First-principles data

With PBE, we obtain for BeSO4 (No. 7) a volume of 12 Å³/atom. In the lab, BeSO4 (I-4) shows a volume of 11.59 Å³/atom (diffraction).

With r²SCAN, we obtain for Ti4Ta3V (No. 229) a net magnetic moment μ of 0.0 μB per atom.

Calculations on EuCuSb (No. 194) with r²SCAN+rVV10 yield a net magnetic moment μ of 2.3 μB per atom. When it is measured, the saturation moment per atom is 2.167 μB (hexagonal ABC-type layered, single crystal, 2 K, magnetisation).

Calculations on Sr2SeS (R-3m) with HSEsol yield a calculated E_g (direct) of 3.60 eV, a density of 4.21 g/cm³ and an energy above the lowest-energy combination of other phases of 6 meV atom⁻¹.